Q: What does LDA+SOC give for C3HfTa2 [Immm, no. 71] (remark: doubtful: it includes the strain energy of another functional's geometry)?
A: The ΔH_f is -0.82 eV/atom.

Task: estimate the PBE result for Ge2NiPt5Si [Pm, no. 6].
Answer: average Ni-site bond length (4 nearest neighbors) 2.425 Å

Q: What does PBEsol give for hexagonal Laves phase Fe2Ti (remark: doubtful)?
A: The atomic volume is 11.8 A^3/atom.
Measurements on it find a volume of 13.00 Å³/atom (diffraction).

Task: estimate the PET-OMat-S (machine-learned potential) result for HfN3TiV [P-3m1, no. 164] (P-3m1-type order, 33% pairs of dissimilar atoms).
Answer: ΔH_f -1.51 eV/atom

Task: estimate the PBE result for Al2CuRh [Fm-3m, no. 225] ([001]–[110] shear strain: +2.25%).
Answer: N(E) within ~0.2 eV of E_F 0.361 states/eV per atom, mean Fermi velocity ⟨v_F⟩ 8.346 10⁵ m/s and strain energy E_s 1.851 meV per atom

Task: estimate the PBEsol result for AlGaInO6Sc [Cm, no. 8].
Answer: calculated band gap E_g 2.51 eV

Q: What does PBEsol give for theta-CuGa2?
A: The atomic volume is 16.1 A^3/atom.
Experiment gives it a volume of 15.59 Å³/atom (diffraction).

Task: estimate the revPBE result for HfLi2MoO6 [R3, no. 146] (under biaxial strain of -0.8% in the (0001) plane).
Answer: calculated band gap E_g 2.98 eV